Calculated properties

With LDA, we obtain for GaIn2AsSb2 (P3m1) (at a pressure of 1.5 GPa) (remark: without LO-TO splitting) a highest zone-center phonon of 225 cm⁻¹.

Calculations on AlGa2InO6 (Cm) with PBE yield a volume of 12 Å³ per atom.

Calculations on ordered AlP0.5Sb0.5 (R3m) (at a pressure of 2 GPa) with r2SCAN (remark: without LO-TO splitting) yield a highest zone-center phonon of 433 cm⁻¹.

With r²SCAN+D3(BJ), we obtain for Sn3Cu2Au (Cm) ((001) in-plane biaxial strain of +1.5%) a volume of 20 Å³ per atom.

Calculations on Cd2EuAs2 (P-3m1) (lattice fixed to that of BaCd2As2) with PBEsol (remark: doubtful) yield a density of states within about 0.2 eV of the Fermi level of 0.313 states/eV per atom and a spin polarisation near the Fermi level of 86.49 %.

Calculations on AlCsO2 (Fd-3m) with PBEsol yield a shear modulus (Hill average) of 47.17 GPa, a Young's modulus (Hill average) of 122.0 GPa, an elastic constant C11 of 128.2 GPa, an elastic constant C12 of 83.52 GPa and an elastic constant C44 of 77.43 GPa.

Calculations on PdFe3K2O6 (R-3m) with PBE+U yield a largest spin moment on one atom of 3.730 μB.

With PBE, we obtain for PdPtSi2 (Pmn21) (at a pressure of 12 GPa) a density of states within about 0.2 eV of the Fermi level of 0.229 states/eV per atom.

Calculations on CrZrN2 (R-3m) (at a pressure of 6 GPa) with PBEsol yield a volume of 10 Å³ per atom.

With PBEsol, we obtain for ordered AlP0.25As0.75 (Amm2) a lattice constant a of 3.982 Å, a lattice constant b of 7.959 Å, a lattice constant c of 11.25 Å, a density of 3.389 g/cm³, a mean distance to the nearest neighbour of 2.417 Å and a shortest distance from Al to its first shell of neighbours of 2.391 Å.

Calculations on an isolated sheet of LiBr with PET-OMat-S (machine-learned potential) (remark: without LO-TO splitting) yield a highest zone-center phonon of 309 cm⁻¹.

With PBEsol, we obtain for sinoite (Si2N2O) ((100) in-plane biaxial strain of +1%) a volume of 12 Å³ per atom. Experimentally, unstrained Si2N2O (Cmc21) has a volume of 11.76 Å³/atom (diffraction).